DFT results

compound; space group; case; theory; remark; result; lab value
ordered Sn0.625Ge0.375O; P4mm, #99; ordered P4mm structure with 17% unlike-atom pairs; r²SCAN+rVV10; -; E_rel (reference: P4mm ordering, 50% unlike pairs) 2.262 meV/atom; -
LaPtGaSi; Cmcm; -; rev-vdW-DF2; -; volume per atom 21 Å³/atom; -
ZnAgSbO4; I-4, #82; -; AM05; -; volume per atom 17 Å³/atom; -
alpha-CTa2; P-3m1, #164; under an applied pressure of 7.5 GPa; GGA-PBEsol; -; "N(E) within ~0.2 eV of E_F 0.234 states/eV per atom; mean Fermi velocity ⟨v_F⟩ 4.450 10⁵ m/s"; -
NbMnSe3; P2_1/m, #11; lattice parameters set to MnVSe3 values; HISS; -; net magnetic moment μ 0.0 μB/atom; -
TlNiAlF6; P312; -; PBEsol+U; -; m_e* 4.00 m₀; -
LaFeSe3; Pnma; no spin; r²SCAN; -; volume per atom 22 Å³/atom; -
Mn3Si; Pm-3n, #223; -; HISS; doubtful; "N(E) within ~0.2 eV of E_F 0.326 states/eV per atom; isotropic shear modulus μ (Hill approximation) 60.13 GPa; Young's modulus (Voigt–Reuss–Hill average) 141.8 GPa; c11 180.5 GPa; c12 20.32 GPa; c44 49.58 GPa"; -
Pt2YSi; P6_3/mmc, #194; -; r²SCAN; -; "crystallographic density D_x 11.62 g/cc; mean nearest-neighbor separation 2.644 Å; lattice constant a 4.235 Å; unit-cell parameter c 9.334 Å; average of the 6 shortest interatomic distances from the Si site 2.547 Å"; -
ordered Mg0.5Zn0.5CN2; R-3m, #166; -; GGA-PBEsol; -; compression modulus 113 GPa; -
CsClF2; P63/mmc; -; GGA-PBEsol; -; "mean high-frequency relative permittivity 2.104; static refractive index n(0) averaged over directions 1.450; birefringence (n_e − n_o) 0.203"; -
Ni2Co2Fe3Mn3; P4mm, #99; -; mBEEF; -; "N(E) within ~0.2 eV of E_F 0.800 states/eV per atom; spin polarisation in the vicinity of the Fermi level -18.24 %; largest local magnetic moment (spin contribution) 3.317 μ_B"; -
SrB2O3F2; P31m, #157; -; r²SCAN; -; "isotropic shear modulus μ (Hill approximation) 71.68 GPa; Young's modulus (Voigt–Reuss–Hill average) 172.6 GPa; c11 274.7 GPa; c12 69.75 GPa; c13 32.72 GPa"; -
Ni3Ag2IrCu9; Cm; -; HISS; -; calculated band gap E_g 0.0 eV; -
PdMnCo2; P4/nmm, #129; -; GGA-PBEsol; -; lowest zone-center optical phonon frequency (negative if imaginary) 93.17 cm^-1; -
C20H20S2; P-1; at 2 GPa; HSE06+D3; -; "lattice constant a 4.360 Å; lattice parameter b 7.527 Å; unit-cell parameter c 11.00 Å; crystallographic density D_x 1.517 g/cc; mean nearest-neighbor separation 1.174 Å; minimum distance from C to its nearest neighbors 1.080 Å"; -
CaAg2SiS4; Pmn2_1, #31; (001) plane strained biaxially by +3%; SCAN; -; median of the optical transition energies 6.204 eV; -
NiAl3; Pmmm; +1.6% biaxial strain in the (001) plane; DFT-LDA; -; "N(E) within ~0.2 eV of E_F 0.397 states/eV per atom; mean Fermi velocity ⟨v_F⟩ 7.651 10⁵ m/s; ⟨σ_∥⟩ (tension positive) 1.085 GPa"; -
rhombohedral BiFeO3; R3c; -; r²SCAN; -; volume per atom 12 Å³/atom; volume 12.48 Å³/atom (diffraction)
H6FeO3F3; R3m, #160; -; PET-OMat-S (machine-learned potential); "not the ground state; doubtful: it relaxed to a cell whose proportions differ from the given one's by over 8%"; compression modulus 32 GPa; -
MnAu4S4; I-42m, #121; -; GGA-PBEsol; -; net magnetic moment μ 0.3 μB/atom; -
NiVSi; Pnma, #62; -; GGA-PBEsol; -; "N(E) within ~0.4 eV of E_F 0.798 states/eV per atom; isotropic shear modulus μ (Hill approximation) 98.10 GPa; Young's modulus (Voigt–Reuss–Hill average) 255.4 GPa; Voigt-Reuss-Hill Poisson ratio ν_VRH 0.302; longitudinal sound velocity v_l (polycrystalline) 7.331 km s⁻¹; transverse wave speed c_T in a polycrystalline solid 3.906 km s⁻¹"; -
InCs2Sb; P2_1/m, #11; -; GGA-PBEsol; doubtful: the gap is so narrow that the bands may be inverted; m_e* 0.54 m₀; -
AgCsO2; Cmcm, #63; -; TPSS; doubtful: it includes the strain energy of another functional's geometry; formation energy from the elements -0.7 eV atom⁻¹; -